Calculated properties

HfNbGaC (hafnium niobium gallium carbide) (#164) by r2SCAN meta-GGA → absorption of a small sphere in water (400 to 700 nm) 12 μm²/μm³, absorption of a small sphere in water (700 to 1350 nm) 5.3 μm²/μm³
PdAs2O6 (Pmna) by r2SCAN meta-GGA → shear modulus 15.4 GPa, Young's modulus 39.1 GPa, Poisson ratio 0.27, density 4.35 g/cm³, hydrostatic bulk modulus 19.0 GPa, universal anisotropy index 3.1
Sr2CeHfAs4 (strontium cerium hafnium arsenide) (#10) by r²SCAN+rVV10 → hole mass (at 9° from a) 0.54 m_e, hole mass (along b) 0.61 m_e, hole mass (at 9° from the normal to the ab plane) 1.2 m_e
Cr-Zn compound CrZn6 (#225) by r2SCAN meta-GGA → volume 15.3 Å³/atom
CaZrIrO6 (P-31c) by r2SCAN meta-GGA → elastic constant (C11) 230 GPa, elastic constant (C12) 113 GPa, elastic constant (C13) 68.5 GPa, elastic constant (C33) 100 GPa, elastic constant (C44) 48.3 GPa, elastic constant (C15) 9.3 GPa
Zr2PtZn (Amm2) by r2SCAN meta-GGA → formation energy -0.71 eV/atom
C8H4ClF3N4 (#19) by r²SCAN+rVV10 → volume 11.2 Å³/atom
CaMoO3 (P21/c) by r²SCAN+U shifted to the HSE06 gap → onset of direct absorption at 10 per μm 1.93 eV, efficiency of an ideal solar cell 0.5 μm thick by direct absorption 24.5 %
Cu-Zn compound CuZn7 (#225) by r2SCAN meta-GGA → formation energy 0.01 eV/atom
CaMn2I6 (calcium manganese iodide) (#162) by r²SCAN+U+rVV10 → energy above hull 11 meV/atom, density 4.65 g/cm³, formation energy with spin-orbit coupling -1.152 eV/atom
ThRu3B2 (P6/mmm) by r2SCAN meta-GGA → volume 13.5 Å³/atom; vs observed: volume = 13.54 Å³/atom (diffraction)
TmAlSi (Cmcm) by r2SCAN meta-GGA → resistivity times mean free path along worst axis 31.6 ×10⁻¹⁶ Ω m²